Simulation summary

Within r2SCAN, harmonic, Pd5Ag2Sb in I4/mmm, #139 is found to have a min. optical phonon freq. at Γ (DFT-r2SCAN, neg. if imag.) of 88 cm⁻¹, a frequency of the top phonon branch at Γ at the r2SCAN level, ignoring LO-TO splitting of 198 cm⁻¹, a r2SCAN minimum phonon frequency ω_min over cell-doubling modes (< 0 if imaginary) of -19 cm⁻¹, a max. imag. phonon freq. (r2SCAN, listed as negative, 0 if none) of -19 cm⁻¹ and a phonon cutoff frequency from r2SCAN of 201 cm⁻¹.

Within r2SCAN+rVV10, harmonic, ordered ZnSe0.25S0.75 in P-43m, #215 is found to have a min. optical phonon freq. at Γ (DFT-r2SCAN, neg. if imag.) of 82 cm⁻¹, a frequency of the top phonon branch at Γ at the r2SCAN level, ignoring LO-TO splitting of 317 cm⁻¹, a r2SCAN minimum phonon frequency ω_min over cell-doubling modes (< 0 if imaginary) of 61 cm⁻¹, a max. imag. phonon freq. (r2SCAN, listed as negative, 0 if none) of 0 cm⁻¹, a phonon cutoff frequency from r2SCAN of 336 cm⁻¹ and a mean vibrational frequency from the r²SCAN functional of 201 cm⁻¹.

Sb2Se2S in R-3m, #166 (element: Sb) was studied in r2SCAN+rVV10, harmonic, where its min. optical phonon freq. at Γ (DFT-r2SCAN, neg. if imag.) equals 48 cm⁻¹, its frequency of the top phonon branch at Γ at the r2SCAN level, ignoring LO-TO splitting equals 225 cm⁻¹, its r2SCAN minimum phonon frequency ω_min over cell-doubling modes (< 0 if imaginary) equals 18 cm⁻¹, its max. imag. phonon freq. (r2SCAN, listed as negative, 0 if none) equals 0 cm⁻¹, its phonon cutoff frequency from r2SCAN equals 252 cm⁻¹ and its mean vibrational frequency from the r²SCAN functional equals 117 cm⁻¹.

When CrVO4 (Cmcm) is measured, the highest zone-centre phonon is 930 cm⁻¹ (powder, Raman spectroscopy). Within harmonic phonons (r2SCAN, with PBEsol+U's Born charges), orthorhombic CrVO4 in Cmcm, #63 (element: Cr) is found to have a min. optical phonon freq. at Γ (DFT-r2SCAN, neg. if imag.) of 169 cm⁻¹, a frequency of the top phonon branch at Γ at the r2SCAN level, ignoring LO-TO splitting of 938 cm⁻¹, a r2SCAN minimum phonon frequency ω_min over cell-doubling modes (< 0 if imaginary) of 96 cm⁻¹, a max. imag. phonon freq. (r2SCAN, listed as negative, 0 if none) of 0 cm⁻¹, a phonon cutoff frequency from r2SCAN of 994 cm⁻¹ and a mean vibrational frequency from the r²SCAN functional of 430 cm⁻¹.

SnSbSe3 in R3m was studied in r2SCAN+rVV10, harmonic, where its min. optical phonon freq. at Γ (DFT-r2SCAN, neg. if imag.) equals 48 cm⁻¹, its frequency of the top phonon branch at Γ at the r2SCAN level, ignoring LO-TO splitting equals 211 cm⁻¹, its r2SCAN minimum phonon frequency ω_min over cell-doubling modes (< 0 if imaginary) equals 18 cm⁻¹, its phonon cutoff frequency from r2SCAN equals 211 cm⁻¹, its mean vibrational frequency from the r²SCAN functional equals 106 cm⁻¹ and its ω_upper/ω_lower of the lowest phonon gap (r2SCAN, 1 if none) equals 1.07.

Sc3PtZn2 in P-3m1, #164 (element: Pt) was studied in r2SCAN, harmonic, where its min. optical phonon freq. at Γ (DFT-r2SCAN, neg. if imag.) equals 64 cm⁻¹, its frequency of the top phonon branch at Γ at the r2SCAN level, ignoring LO-TO splitting equals 250 cm⁻¹, its r2SCAN minimum phonon frequency ω_min over cell-doubling modes (< 0 if imaginary) equals 27 cm⁻¹, its max. imag. phonon freq. (r2SCAN, listed as negative, 0 if none) equals 0 cm⁻¹, its phonon cutoff frequency from r2SCAN equals 272 cm⁻¹ and its mean vibrational frequency from the r²SCAN functional equals 151 cm⁻¹.

Within r2SCAN, harmonic, Ag3GeO4 in P-1, #2 (element: Ag) is found to have a min. optical phonon freq. at Γ (DFT-r2SCAN, neg. if imag.) of 39 cm⁻¹, a frequency of the top phonon branch at Γ at the r2SCAN level, ignoring LO-TO splitting of 789 cm⁻¹, a r2SCAN minimum phonon frequency ω_min over cell-doubling modes (< 0 if imaginary) of 24 cm⁻¹, a max. imag. phonon freq. (r2SCAN, listed as negative, 0 if none) of 0 cm⁻¹, a phonon cutoff frequency from r2SCAN of 805 cm⁻¹ and a mean vibrational frequency from the r²SCAN functional of 293 cm⁻¹.

Hf2Ni2Rh4B in I4/mmm, #139 was studied in r2SCAN, harmonic, where its min. optical phonon freq. at Γ (DFT-r2SCAN, neg. if imag.) equals 77 cm⁻¹, its frequency of the top phonon branch at Γ at the r2SCAN level, ignoring LO-TO splitting equals 634 cm⁻¹, its r2SCAN minimum phonon frequency ω_min over cell-doubling modes (< 0 if imaginary) equals 77 cm⁻¹, its max. imag. phonon freq. (r2SCAN, listed as negative, 0 if none) equals 0 cm⁻¹, its phonon cutoff frequency from r2SCAN equals 641 cm⁻¹ and its mean vibrational frequency from the r²SCAN functional equals 212 cm⁻¹.

hexagonal CaAl2O4 was studied in r2SCAN, harmonic, where its min. optical phonon freq. at Γ (DFT-r2SCAN, neg. if imag.) equals 54 cm⁻¹, its frequency of the top phonon branch at Γ at the r2SCAN level, ignoring LO-TO splitting equals 895 cm⁻¹, its r2SCAN minimum phonon frequency ω_min over cell-doubling modes (< 0 if imaginary) equals 47 cm⁻¹, its max. imag. phonon freq. (r2SCAN, listed as negative, 0 if none) equals 0 cm⁻¹, its phonon cutoff frequency from r2SCAN equals 926 cm⁻¹ and its mean vibrational frequency from the r²SCAN functional equals 440 cm⁻¹.

Within r2SCAN, harmonic, Mg7Ag2 in P-3m1, #164 is found to have a min. optical phonon freq. at Γ (DFT-r2SCAN, neg. if imag.) of 47 cm⁻¹, a frequency of the top phonon branch at Γ at the r2SCAN level, ignoring LO-TO splitting of 285 cm⁻¹, a r2SCAN minimum phonon frequency ω_min over cell-doubling modes (< 0 if imaginary) of 21 cm⁻¹, a max. imag. phonon freq. (r2SCAN, listed as negative, 0 if none) of 0 cm⁻¹, a phonon cutoff frequency from r2SCAN of 303 cm⁻¹ and a mean vibrational frequency from the r²SCAN functional of 168 cm⁻¹.

Experiment gives HfSiO4 (I41/amd) a highest zone-centre phonon of 1018 cm⁻¹ (Raman spectroscopy). hafnon (HfSiO4) (element: O) was studied in r2SCAN+rVV10, harmonic, where its min. optical phonon freq. at Γ (DFT-r2SCAN, neg. if imag.) equals 137 cm⁻¹, its frequency of the top phonon branch at Γ at the r2SCAN level, ignoring LO-TO splitting equals 1033 cm⁻¹, its r2SCAN minimum phonon frequency ω_min over cell-doubling modes (< 0 if imaginary) equals 82 cm⁻¹, its max. imag. phonon freq. (r2SCAN, listed as negative, 0 if none) equals 0 cm⁻¹, its phonon cutoff frequency from r2SCAN equals 1126 cm⁻¹ and its mean vibrational frequency from the r²SCAN functional equals 476 cm⁻¹.

KLaI4 in P2/m was studied in r2SCAN+rVV10, harmonic, where its min. optical phonon freq. at Γ (DFT-r2SCAN, neg. if imag.) equals 18 cm⁻¹, its frequency of the top phonon branch at Γ at the r2SCAN level, ignoring LO-TO splitting equals 157 cm⁻¹, its r2SCAN minimum phonon frequency ω_min over cell-doubling modes (< 0 if imaginary) equals -6 cm⁻¹ and its phonon cutoff frequency from r2SCAN equals 174 cm⁻¹.

Within r2SCAN, harmonic, Ni6Si2B in P-62m, #189 is found to have a min. optical phonon freq. at Γ (DFT-r2SCAN, neg. if imag.) of 161 cm⁻¹, a frequency of the top phonon branch at Γ at the r2SCAN level, ignoring LO-TO splitting of 582 cm⁻¹, a r2SCAN minimum phonon frequency ω_min over cell-doubling modes (< 0 if imaginary) of -14 cm⁻¹, a max. imag. phonon freq. (r2SCAN, listed as negative, 0 if none) of -14 cm⁻¹ and a phonon cutoff frequency from r2SCAN of 651 cm⁻¹.

Within r2SCAN, harmonic, Ca3SbCl3 in Pm-3m, #221 is found to have a min. optical phonon freq. at Γ (DFT-r2SCAN, neg. if imag.) of 63 cm⁻¹, a frequency of the top phonon branch at Γ at the r2SCAN level, ignoring LO-TO splitting of 260 cm⁻¹, a r2SCAN minimum phonon frequency ω_min over cell-doubling modes (< 0 if imaginary) of 29 cm⁻¹, a max. imag. phonon freq. (r2SCAN, listed as negative, 0 if none) of 0 cm⁻¹, a phonon cutoff frequency from r2SCAN of 304 cm⁻¹ and a mean vibrational frequency from the r²SCAN functional of 127 cm⁻¹.

CaWN3 in C2/m was studied in r2SCAN, harmonic, where its min. optical phonon freq. at Γ (DFT-r2SCAN, neg. if imag.) equals 86 cm⁻¹, its frequency of the top phonon branch at Γ at the r2SCAN level, ignoring LO-TO splitting equals 1293 cm⁻¹, its r2SCAN minimum phonon frequency ω_min over cell-doubling modes (< 0 if imaginary) equals 34 cm⁻¹, its max. imag. phonon freq. (r2SCAN, listed as negative, 0 if none) equals 0 cm⁻¹, its phonon cutoff frequency from r2SCAN equals 1305 cm⁻¹ and its mean vibrational frequency from the r²SCAN functional equals 404 cm⁻¹.

Li2Mg3Si2 in R3m, #160 (element: Li) was studied in r2SCAN, harmonic, where its min. optical phonon freq. at Γ (DFT-r2SCAN, neg. if imag.) equals 136 cm⁻¹, its frequency of the top phonon branch at Γ at the r2SCAN level, ignoring LO-TO splitting equals 400 cm⁻¹, its r2SCAN minimum phonon frequency ω_min over cell-doubling modes (< 0 if imaginary) equals 83 cm⁻¹, its max. imag. phonon freq. (r2SCAN, listed as negative, 0 if none) equals 0 cm⁻¹, its phonon cutoff frequency from r2SCAN equals 422 cm⁻¹ and its mean vibrational frequency from the r²SCAN functional equals 245 cm⁻¹.

TiV2C2 in R-3m (element: V) was studied in r2SCAN, harmonic, where its min. optical phonon freq. at Γ (DFT-r2SCAN, neg. if imag.) equals 158 cm⁻¹, its frequency of the top phonon branch at Γ at the r2SCAN level, ignoring LO-TO splitting equals 673 cm⁻¹, its r2SCAN minimum phonon frequency ω_min over cell-doubling modes (< 0 if imaginary) equals 78 cm⁻¹, its max. imag. phonon freq. (r2SCAN, listed as negative, 0 if none) equals 0 cm⁻¹, its phonon cutoff frequency from r2SCAN equals 727 cm⁻¹ and its mean vibrational frequency from the r²SCAN functional equals 428 cm⁻¹.

NiRu3Al4 in Im-3m, #229 was studied in r2SCAN, harmonic, where its min. optical phonon freq. at Γ (DFT-r2SCAN, neg. if imag.) equals 120 cm⁻¹, its frequency of the top phonon branch at Γ at the r2SCAN level, ignoring LO-TO splitting equals 381 cm⁻¹, its r2SCAN minimum phonon frequency ω_min over cell-doubling modes (< 0 if imaginary) equals 106 cm⁻¹, its max. imag. phonon freq. (r2SCAN, listed as negative, 0 if none) equals 0 cm⁻¹, its phonon cutoff frequency from r2SCAN equals 382 cm⁻¹ and its mean vibrational frequency from the r²SCAN functional equals 248 cm⁻¹.

Sc2Ti2O7 in C2/m, #12 was studied in r2SCAN, harmonic, where its min. optical phonon freq. at Γ (DFT-r2SCAN, neg. if imag.) equals 104 cm⁻¹, its frequency of the top phonon branch at Γ at the r2SCAN level, ignoring LO-TO splitting equals 886 cm⁻¹, its r2SCAN minimum phonon frequency ω_min over cell-doubling modes (< 0 if imaginary) equals 75 cm⁻¹, its max. imag. phonon freq. (r2SCAN, listed as negative, 0 if none) equals 0 cm⁻¹, its phonon cutoff frequency from r2SCAN equals 996 cm⁻¹ and its mean vibrational frequency from the r²SCAN functional equals 387 cm⁻¹.